Task: estimate the DFT-PBEsol result for rutile nickelous fluoride (P42/mnm) (under -0.8% of biaxial strain in the (001) plane).
Answer: unit-cell parameter a 4.597 Å and c lattice constant 3.062 Å
Experiment gives unstrained NiF2 (rutile, P42/mnm) a = 4.65, c = 3.083 Å.

Task: estimate the WC result for a neutral Te-on-Zn antisite in ZnTe (I-4m2) (under -1% of biaxial strain in the (001) plane, 32-atom cell, Te-rich) (remark: doubtful: it includes the strain energy of another functional's geometry).
Answer: ΔEf 1.55 eV

Task: estimate the rev-vdW-DF2 result for a freestanding sheet of NbWSe4 (Cm) (1 layer).
Answer: near-Fermi-level density of states (DOS, window half-width ≈ 0.2 eV) 0.590 states/eV per atom

Task: estimate the DFT-PBEsol result for the (11-20) surface of Al2CTe (R3m) (5.5 Å film).
Answer: ionization potential 4.41 eV

Q: What does DFT-PBE give for a TiNbAlC(11-20) slab (P-3m1) (6.1 Å film)?
A: The E_vac − EF is 3.32 eV.

Q: What does DFT-PBE give for neutral hydrogen at an interstitial site in K6Si2O7 (P21/c) (30-atom cell, from the pure elements)?
A: The ΔEf is 2.05 eV.

Task: estimate the DFT-PBEsol result for copper(II) aluminate spinel (remark: doubtful).
Answer: near-Fermi-level density of states (DOS, window half-width ≈ 0.4 eV) 0.449 states/eV per atom and spin polarisation near the Fermi level -76.06 %

Task: estimate the DFT-PBE result for MgLaHg2 (Fm-3m).
Answer: unit-cell parameter a 7.445 Å, calculated density 9.084 g/cm3, average nearest-neighbour interatomic distance 3.224 Å and smallest interatomic separation 3.224 Å

Q: What does DFT-PBE give for xenotime YPO4 (I41/amd)?
A: The bulk modulus B is 132 GPa.
Measurements on it find a bulk modulus of 149 GPa (zircon, 300 K, synchrotron powder XRD).

Task: estimate the rev-vdW-DF2 result for SnGe3Se2S2 (Pm).
Answer: cell volume per atom 23.0 Å^3/atom

Task: estimate the PBE+D3(BJ) result for Ti3MoSe4Te3S (Pm).
Answer: formation energy -0.77 eV atom⁻¹

Task: estimate the DFT-HSE06 result for the (0001) surface of α-quartz GeO2 (P3121) (9.6 Å film).
Answer: calculated direct band gap 5.159 eV
When bulk GeO2 (hexagonal, quartz type, P3121) is measured, the band gap is 6.6 eV.

Q: What does MACE-MPA-0 (machine-learned potential) give for Sn4SeSO6 (R3m)?
A: The cell volume per atom is 17.4 Å^3/atom.

Q: What does r²SCAN+rVV10+SOC give for Zr10CuAuSn6 (P-31m)?
A: The near-Fermi-level density of states (DOS, window half-width ≈ 0.4 eV) is 0.710 states/eV per atom and the E_mix (ref. Zr5CuSn3 and Zr5AuSn3, both P63/mcm) is -1.209 meV atom⁻¹.

Task: estimate the DFT-PBEsol result for Hf substituting for Y (10-fold site) in Y4As2S3 (P-6m2) (1 in 12).
Answer: calculated HOMO-LUMO energy gap ΔEHL 0.000 eV

Q: What does DFT-PBEsol give for a SnHfS3(010) slab (Pnma) (3.7 Å film)?
A: The γ_surf is 0.42 J m⁻².

Task: estimate the DFT-PBEsol result for Cu3TaSe2S2 (Cmm2).
Answer: calculated density 5.870 g/cm3, average nearest-neighbour interatomic distance 2.343 Å, unit-cell parameter a 7.675 Å, cell parameter along the b axis 7.937 Å, c lattice constant 5.514 Å and average distance d_avg from S to the 4 nearest atoms 2.313 Å

Q: What does DFT (LDA) give for a neutral vacancy on the tin sublattice (site 3 of 3) in Hf2ZrSn3N8 (P1) (28-atom cell, from the pure elements) (remark: doubtful: it includes the strain energy of another functional's geometry)?
A: The ΔEf is 8.60 eV.

Task: estimate the DFT-PBE result for copper monoxide (P42/mmc).
Answer: near-Fermi-level density of states (DOS, window half-width ≈ 0.4 eV) 0.559 states/eV per atom

Task: estimate the DFT-PBEsol result for a neutral N vacancy (next to 5 Nb and 1 Zr) in ZrTa2Nb3N6 (Cm) (36-atom cell).
Answer: near-Fermi-level density of states (DOS, window half-width ≈ 0.4 eV) 0.306 states/eV per atom

Task: estimate the DFT-PBEsol result for Ba3ZrHf2O9 (P4/mmm).
Answer: calculated maximum gap around the Fermi energy 3.321 eV and calculated HOMO-LUMO energy gap ΔEHL 3.321 eV

Task: estimate the DFT (LDA) result for Al (Fm-3m).
Answer: near-Fermi-level density of states (DOS, window half-width ≈ 0.2 eV) 0.410 states/eV per atom and mean Fermi velocity ⟨vF⟩ 14.38 10⁵ m/s

Task: estimate the DFT-PBEsol result for TaNi2 (I4/mmm).
Answer: near-Fermi-level density of states (DOS, window half-width ≈ 0.2 eV) 0.453 states/eV per atom and mean Fermi velocity ⟨vF⟩ 4.051 10⁵ m/s

Q: What does DFT-PBEsol give for Bi substituting for Ge in WGeSi (I4mm) (1 in 9)?
A: The substitutional energy is 3.06 eV.